First-principles data

Task: estimate the HSE06 result for CaLa23V7BO48 [Pm].
Answer: max. atomic moment 1.44 Bohr magnetons, saturation magnetic polarisation Js 0.12 T and energy gain of the FM state over the most stable alternative spin configuration 1 meV per magnetic atom

Task: estimate the r²SCAN result for ordered Hg0.25Cd0.75O [Pmn21].
Answer: net magnetic moment μ 0.00 μB/atom

Task: estimate the r²SCAN result for Tb6ThSe8 [C2/m].
Answer: enthalpy of formation -2.05 eV per atom

Q: What does r²SCAN give for LiLa6Al3Se14 [P3]?
A: The compression modulus is 50 GPa.

Task: estimate the r2SCAN+rVV10 result for Ba2Pd [P-3m1].
Answer: average volume per atom 45.1 A^3/atom

Q: What does r²SCAN give for Ba13W10O39 [R-3m]?
A: The compression modulus is 131 GPa.

Q: What does r²SCAN give for NdMo6S8 [R-3]?
A: The modulus of rigidity (G) is 49 GPa and the Young's modulus (Y) is 124 GPa.

Task: estimate the r²SCAN result for Lu21In6HfN28 [R-3].
Answer: net magnetic moment μ 0.00 μB/atom

Task: estimate the HSE06 result for Ru2ZrAl [Fm-3m].
Answer: average volume per atom 15.1 A^3/atom

Task: estimate the r²SCAN result for the SrCaAlTaO6(100) surface [F-43m].
Answer: surface energy 1.39 J/m^2

Q: What does r²SCAN give for Ru3IrZnGa3 [R-3m]?
A: The modulus of rigidity (G) is 105 GPa and the Young's modulus (Y) is 272 GPa.

Q: What does HSE06 give for jimboite (Mn3(BO3)2)?
A: The net magnetic moment μ is 0.00 μB/atom.

Task: estimate the r²SCAN result for Ta2ReOs4GeB2 [P4/mbm].
Answer: calculated band-gap energy 0.00 eV

Task: estimate the r²SCAN result for Ni3Ga2Ge [P-6m2].
Answer: signed distance to the hull of all other phases (positive above) -13 meV/atom and N(EF) 0.50 per eV per atom

Q: What does r²SCAN give for the (001) surface of Pd5Cu2Si [Pbam]?
A: The surface energy is 1.61 J/m^2.

Task: estimate the r²SCAN result for Ti3W3C5N [P63mc].
Answer: modulus of rigidity (G) 237 GPa and Young's modulus (Y) 575 GPa

Task: estimate the r²SCAN result for the Ag2HgSiSe2S2(100) surface [C2].
Answer: valence band maximum below the vacuum level 5.13 eV

Q: What does r²SCAN give for the (0001) surface of HfTiNbSnB5 [P-6m2]?
A: The surface energy is 0.24 J/m^2.

Task: estimate the r²SCAN result for the (001) surface of Cu16Mg7PdSi8Se24S8 [Cm].
Answer: surface energy 0.46 J/m^2

Q: What does r2SCANh give for In8Ga24P31N [P1]?
A: The net magnetic moment μ is 0.00 μB/atom.

Task: estimate the PBEsol result for rhombohedral GeSe [R3m].
Answer: average volume per atom 21.9 A^3/atom
Experiment gives GeSe (Pnma) a volume of 22.91 Å³/atom (diffraction).

Q: What does r²SCAN give for LiNiAu6 [P4/mmm]?
A: The max. atomic moment is 0.69 Bohr magnetons, the saturation magnetic polarisation Js is 0.00 T, the absolute DOS spin polarization at EF is 0.00 % and the energy gain of the FM state over the most stable alternative spin configuration is -18 meV per magnetic atom.

Task: estimate the r2SCAN+U result for HgGe7V16O48 [P-1] (remark: the magnetic order is undecided).
Answer: net magnetic moment μ 0.19 μB/atom

Q: What does r²SCAN give for the Ti5Ge4(010) surface [Pnma]?
A: The WF is 4.97 eV.